Q: What does r²SCAN give for a (201) slab of Cu1 Sc2 Si2 (P4/mbm)?
A: The surface energy σ is 1.38 J m⁻².

Q: What does r2SCAN+rVV10 give for a (111) slab of calcium ferrite-type CaAl2O4?
A: The surface energy σ is 1.99 J m⁻².

Task: estimate the r2SCAN+rVV10 result for a (100) slab of Be1 I4 Li2 (I-42m).
Answer: surface energy σ 0.23 J m⁻²

Q: What does r²SCAN give for BaSrMgWO6 (P4/nmm)?
A: The calculated band gap is 3.30 eV.

Q: What does r²SCAN give for Ge2 Sc7 Te2 (C2/m)?
A: The bulk modulus K is 78 GPa.

Q: What does HSE06 give for A-type Y2O3 (P-3m1)?
A: The calculated band gap is 5.75 eV.
In the lab, Y2O3 (bixbyite, Ia-3) shows a band gap of 5.5 eV.

Q: What does r²SCAN give for B4 Ga8 O18 (Cm)?
A: The volume is 11.3 Å³/atom.

Q: What does r²SCAN give for RhPt5 (C2/m)?
A: The shear modulus is 84.1 GPa and the Young modulus is 227 GPa.

Q: What does r²SCAN give for Cd2 Mn1 Te3 (P3m1)?
A: The net magnetization is 0.00 μB/atom.

Task: estimate the optB86b-vdW result for AuGaI4 (P2/c).
Answer: volume 39.5 Å³/atom

Q: What does r²SCAN give for the (10-11) surface of VFeSb (P63/mmc)?
A: The surface energy σ is 0.68 J m⁻².

Task: estimate the r²SCAN result for a (210) slab of Nb1 Si1 Ti2 (P4_2/n).
Answer: workfunction 4.08 eV